- CV2 (Pbcn), at 2.5 GPa: DFT (LDA) density of states within about 0.4 eV of the Fermi energy 0.683 states/eV per atom
- Hf2N5Ru3 (I4/mmm): DFT (LDA) computed energy gap 0.00 eV
- As2U (P4/nmm): DFT-PBEsol polycrystalline transverse sound velocity 2.475 km s⁻¹, Debye temperature Θ_D from the average sound velocity 300.9 K
- B2GaN2P (Fmm2): TASK CBM effective mass 0.37 m_e
- MnPd2Pt (P4/mmm): SevenNet-l3i5 (machine-learned potential) B_0 168 GPa
- MnZnCr3AlSe8 (R3m): DFT-PBEsol magnetic moment 1.00 μB/atom
- TiVO4 (Cmmm): DFT-PBEsol cell volume per atom 10.0 A^3/atom
- chalcopyrite As2CdSi, at 1 GPa: PBEsol0 computed E_g^dir 2.102 eV [measured: As2CdSi (chalcopyrite, I-42d) at ambient pressure: band gap = 1.55 eV (298 K, direct)]
- CoFeGeRu (R3m): HISS computed energy gap 0.00 eV
- Li6UO6 (R-3m), +1% uniaxial strain along [1-100]: BEEF-vdW ΔE vs. the undeformed cell 0.449 meV/atom, uniaxial tensile stress (negative in compression) 1.005 GPa
- C8H8OS2 (P-1): rVV10 (remark: doubtful: the cell isn't fully relaxed) cell volume per atom 10.2 A^3/atom [measured: volume = 10.56 Å³/atom (123 K, diffraction)]
- Br10CsP2Rb3 (Pmm2): DFT-PBEsol B_0 11 GPa
- In5NSb4 (R3m): PET-OMat-S (machine-learned potential) (remark: without LO-TO splitting) highest-frequency Γ mode without LO–TO splitting 462 cm^-1
- SnZnSe2, sheet, +1.2% biaxial strain in its plane: HSE06@PBE (remark: doubtful) EA 4.04 eV
- Br4HgIn (P-1): r²SCAN+rVV10 CBM effective mass 0.89 m_e
- BeMgP4Si2 (I-4): PET-OMat-S (machine-learned potential) Voigt–Reuss–Hill shear modulus 47.41 GPa, aggregate Young's modulus Y (VRH) 118.9 GPa, elastic stiffness c11 125.4 GPa, elastic stiffness c12 56.02 GPa, elastic stiffness c13 59.69 GPa, elastic stiffness c33 124.8 GPa